Crystal, Symmetry, Case, experiment, Method, Volume [Å³ per atom]
HgCdSe2, P3m1, -, -, MACE-MPA-0 (machine-learned potential), 30.7
Ni2Al, #164, -1% biaxial strain in the (11-20) plane, -, DFT-LDA, 10.7
delta′-niobium mononitride, #194, -, volume = 10.55 Å³/atom (diffraction), GGA-PBE, 10.9
In2Al2GaP5, #5, -, -, PET-OMat-S (machine-learned potential), 22.9
KSrNbSbO6, F-43m, -, -, GGA-PBEsol, 13.6
ZnCd3Te4, P-43m, -, -, PBEsol+D3(BJ), 31.1
In4Ga3BN8, #6, -, -, PET-OMat-S (machine-learned potential), 13.0
InGaAsBi, #8, -, -, GGA-PBEsol, 29.8